{"compound": "Al₃Ga₄ZnSr₂", "space_group": "P-4m2", "system": "neutral Ga monovacancy (site 1 of 3), 30-atom cell, from the pure elements", "method": "HSE06 hybrid DFT", "remark": "doubtful: it includes the strain energy of another functional's geometry", "formation energy [eV]": 1.22}
{"compound": "La5Ir2O12", "space_group": "C2/m", "system": "neutral O vacancy (site 1 of 4), 38-atom cell, from the pure elements", "method": "SevenNet-0 (machine-learned potential)", "formation energy [eV]": 2.60}
{"compound": "PdSc₂", "space_group": "Fd-3m", "method": "SevenNet-0+D3(BJ) (machine-learned potential)", "heat of formation [eV/atom]": -0.70}
{"compound": "CuCaSb", "space_group": "P6₃/mmc", "system": "neutral Sb monovacancy, 24-atom cell", "method": "optB88-vdW", "density of states N(E) averaged over approximately EF ± 0.4 eV [states/eV per atom]": 0.146}
{"compound": "Cd₂Zn₄Ba₅", "space_group": "Amm2", "method": "DFT (PBEsol)", "atomic volume [Å3/atom]": 30.7}
{"compound": "Al₄P₂AsSb", "space_group": "Amm2", "system": "neutral Al-on-Sb antisite defect, 32-atom cell", "method": "HLE17", "calculated E_gap (HOMO-LUMO) [eV]": 0.175}
{"compound": "AlTi₂C", "space_group": "R3m", "method": "HSE06 hybrid DFT", "density of states N(E) averaged over approximately EF ± 0.4 eV [states/eV per atom]": 0.276}
{"compound": "VKCl₆", "space_group": "F-43m", "method": "r2SCAN meta-GGA", "remark": "doubtful", "electron effective mass m* [m_e]": 1.93}
{"compound": "NpO2F2", "space_group": "R-3m", "system": "sheet, 1 layer", "method": "HSE06+D3(BJ)", "reciprocal of the direction-averaged inverse hole effective mass [m_e]": 5.242, "highest spin moment of any atom [μ_B]": 0.815}
{"compound": "TaLa₂N₃O", "space_group": "Immm", "method": "DFT (PBEsol)", "remark": "without LO-TO splitting", "highest optical phonon frequency at Γ [1/cm]": 659}
{"compound": "Rb4CdCl6", "space_group": "R-3c", "method": "HSE06 hybrid DFT", "a [Å]": 12.62, "cell parameter along the c axis [Å]": 15.71, "experiment": "a = 12.442, c = 15.564 Å (diffraction)"}
{"compound": "RbGeO₆I", "space_group": "P312", "method": "HISS+SOC", "calculated largest Eg near the Fermi energy [eV]": 5.722, "calculated E_gap (HOMO-LUMO) [eV]": 5.722}
{"compound": "Ru₅Cr₈", "space_group": "R-3m", "method": "DFT (PBEsol)", "elastic modulus C33 [GPa]": 491.6, "elastic modulus C44 [GPa]": 92.98, "VRH Poisson's ratio": 0.330, "speed of sound (longitudinal, polycrystalline) [km/s]": 6.803, "polycrystalline transverse sound velocity [km/s]": 3.429, "θD from elastic constants [K]": 496.6}
{"compound": "hexagonal lanthanum oxide", "space_group": "P-3m1", "system": "La-site Ti, 1 in 18", "method": "r2SCAN meta-GGA", "a [Å]": 3.914, "cell parameter along the c axis [Å]": 6.166, "avg. dopant–NN distance (7 neighbors) [Å]": 2.542, "atomic volume change ΔΩ/Ω0 [%]": -0.469}
{"compound": "MgBaSeSO₈", "space_group": "R3", "method": "DFT-LDA", "remark": "doubtful: it includes the strain energy of another functional's geometry", "heat of formation [eV/atom]": -2.13}
{"compound": "Zr₃N₂", "space_group": "C2/m", "method": "r2SCAN meta-GGA", "a [Å]": 5.571, "b-axis length [Å]": 9.924, "cell parameter along the c axis [Å]": 3.277}
{"compound": "Cs2AuMnBr6", "space_group": "I4/mmm", "method": "PBE0", "remark": "doubtful", "calculated largest Eg near the Fermi energy [eV]": 1.379}
{"compound": "YHfZn2", "space_group": "P4/mmm", "system": "Hg substituting for Zn, 1 in 16", "method": "r2SCAN meta-GGA", "a [Å]": 3.408, "cell parameter along the c axis [Å]": 6.919, "avg. dopant–NN distance (13 neighbors) [Å]": 3.156, "atomic volume change ΔΩ/Ω0 [%]": 1.033}
{"compound": "CaIn5O8", "space_group": "F-43m", "system": "Pb substituting for In (4-fold site), 1 in 20", "method": "HSE06 hybrid DFT", "density of states N(E) averaged over approximately EF ± 0.4 eV [states/eV per atom]": 0.071}
{"compound": "hexagonal pentaniobium trisilicide", "system": "Nb-site Rh (8-fold site), 1 in 20", "method": "r2SCAN meta-GGA", "a [Å]": 7.530, "cell parameter along the c axis [Å]": 5.237, "avg. dopant–NN distance (8 neighbors) [Å]": 2.607, "atomic volume change ΔΩ/Ω0 [%]": -0.989}
{"compound": "Pt2Si", "space_group": "I4/mmm", "method": "MS-PBEl", "density of states N(E) averaged over approximately EF ± 0.4 eV [states/eV per atom]": 0.271}
{"compound": "chalcopyrite copper gallium telluride", "system": "Cu-site Al, 1 in 8", "method": "HSE06 hybrid DFT", "calculated largest Eg near the Fermi energy [eV]": 0.967, "calculated E_gap (HOMO-LUMO) [eV]": 0.000, "experiment": "undoped CuGaTe2 (chalcopyrite, I-42d): band gap 1.23 eV"}
{"compound": "Ga₈P₂As₅Sb", "space_group": "Pm", "system": "Ga-site Zn (site 5 of 8), 1 in 16", "method": "PET-MAD-S 1.6 (machine-learned potential)", "energy of substitution [eV]": 0.44}
{"compound": "SrPdZnGe2", "space_group": "I-4m2", "system": "(100) surface, 4.3 Å film", "method": "HSE06 hybrid DFT", "remark": "doubtful: it includes the strain energy of another functional's geometry", "surface energy γ [J m-2]": 0.90}